Computed values

Task: estimate the r²SCAN+rVV10 result for B3 Fe4 [C2/c, monoclinic] (shear strain of +4.5% between the [001] and [010] directions).
Answer: magnetic moment per atom 1.14 μ_B/atom

Task: estimate the TM result for Ba2 Os1 P2 [I4/mmm, tetragonal] (pressure: 1 GPa).
Answer: magnetic moment per atom 0.05 μ_B/atom

Task: estimate the AM05 result for As2 La2 Mn1 S2 Zn1 [P-4m2, tetragonal] ((100)-plane biaxial strain: +1%).
Answer: magnetic moment per atom 0.00 μ_B/atom

Task: estimate the PBEsol result for trirutile Ta₂VO₆ ((100)-plane biaxial strain: +2%) (remark: not the ground state).
Answer: magnetic moment per atom 0.33 μ_B/atom

Task: estimate the CAM-B3LYP result for Ho2CN2O2 [P-3m1] (at 5 GPa).
Answer: magnetic moment per atom 1.14 μ_B/atom

Task: estimate the BEEF-vdW result for Au2 Mn1 Pt9 [P4/mmm, tetragonal].
Answer: magnetic moment per atom 0.39 μ_B/atom

Q: What does r²SCAN give for Cr3 Cu2 S8 Ta1 [R-3m, rhombohedral] (remark: not the ground state)?
A: The magnetic moment per atom is 0.64 μ_B/atom.

Q: What does PBEsol give for Co2 Pt1 [P-3m1, trigonal]?
A: The magnetic moment per atom is 1.23 μ_B/atom.

Q: What does PBEsol give for Ni3 Rh4 [Cm, monoclinic] (pressure: 5 GPa)?
A: The magnetic moment per atom is 0.28 μ_B/atom.

Q: What does LDA give for Cr1 S2 [Fd-3m, cubic]?
A: The magnetic moment per atom is 0.67 μ_B/atom.

Q: What does MS-B86bl give for Fe6 Ni1 Pt1 [P4/mmm, tetragonal] (P4/mmm ordering, 67% unlike pairs)?
A: The magnetic moment per atom is 2.24 μ_B/atom.

Q: What does HSE06 give for Au1 Ni5 [C2/m, monoclinic] (pressure: 16 GPa)?
A: The magnetic moment per atom is 0.74 μ_B/atom.

When unstrained NiTiO3 (R-3) is measured, the saturation moment per atom is 0.446 μB (in a saturating field, 1.5 K, pulsed-field magnetisation).
Q: What does PBEsol+SOC give for ilmenite NiTiO3 [R-3] (+2% uniaxial strain along [0001])?
A: The magnetic moment per atom is 0.40 μ_B/atom.

Q: What does HSE06 give for MnAg8Cu2 [C2/m]?
A: The magnetic moment per atom is 0.41 μ_B/atom.

Q: What does N12 give for Ba1 O6 Rh1 S1 [P312, trigonal] (shear strain of +1.5% between the [0001] and [11-20] directions)?
A: The magnetic moment per atom is 0.11 μ_B/atom.

Q: What does PBEsol+SOC give for Sn1 U1 [R-3m, rhombohedral] (uniaxial strain ∥ [0001]: +0.8%)?
A: The magnetic moment per atom is 0.90 μ_B/atom.

Q: What does OFR2 give for HfMnAu6 [C2/m]?
A: The magnetic moment per atom is 0.55 μ_B/atom.

Task: estimate the r²SCAN result for Co2 O7 P2 [P2₁/c, monoclinic].
Answer: magnetic moment per atom 0.55 μ_B/atom

Q: What does rVV10 give for C₂₀H₁₆Br₄FeS₈Se₈ [P-1, triclinic]?
A: The magnetic moment per atom is 0.08 μ_B/atom.

Q: What does BEEF-vdW give for Ru1 Ti3 [Fm-3m, cubic] (pressure: 10 GPa)?
A: The magnetic moment per atom is 0.37 μ_B/atom.

Q: What does r²SCAN give for Cu3 Mn1 Ni3 [I4mm, tetragonal]?
A: The magnetic moment per atom is 0.81 μ_B/atom.

Task: estimate the MS-B86bl result for As1 Co1 Pt1 [F-43m, cubic] (cell parameters taken from CoNiAs).
Answer: magnetic moment per atom 0.11 μ_B/atom

Q: What does HSE06 give for Ag1 Fe1 Ni3 [Cmcm, orthorhombic]?
A: The magnetic moment per atom is 1.12 μ_B/atom.

Task: estimate the r²SCAN result for Ag3 Hf1 Ti1 [P4mm, tetragonal] (cell parameters taken from HfTiCu₃).
Answer: magnetic moment per atom 0.07 μ_B/atom

Task: estimate the PBEsol result for InMnGaH6 [P312].
Answer: magnetic moment per atom 0.11 μ_B/atom

Q: What does r²SCAN give for hexagonal Mn3Sn [P63/mmc]?
A: The magnetic moment per atom is 2.80 μ_B/atom.

Q: What does r²SCAN give for Co2 Nb1 [C2/m, monoclinic] (remark: doubtful: it relaxed to a cell whose proportions differ from the given one's by over 8%)?
A: The magnetic moment per atom is 0.58 μ_B/atom.

Q: What does rMS-RPBEl give for C1 Mn2 Sc2 Si2 [C2/m, monoclinic] (FM spin arrangement)?
A: The magnetic moment per atom is 0.34 μ_B/atom.

Q: What does MS-B86bl give for Cu2CrGeSe4 [I-42m] (+3% biaxial strain in the (001) plane)?
A: The magnetic moment per atom is 0.50 μ_B/atom.

Q: What does HSE06+D3(BJ) give for C6H8Cl6Cu2N4 [P-1] (-1.6% biaxial strain in the (001) plane) (remark: not the ground state)?
A: The magnetic moment per atom is 0.08 μ_B/atom.

Q: What does PBEsol+SOC give for Eu2O2Se [P-3m1]?
A: The magnetic moment per atom is 2.39 μ_B/atom.

Q: What does AM05 give for Ca1 Cr2 S4 [P2/m, monoclinic] (up-up-down spin configuration)?
A: The magnetic moment per atom is 0.29 μ_B/atom.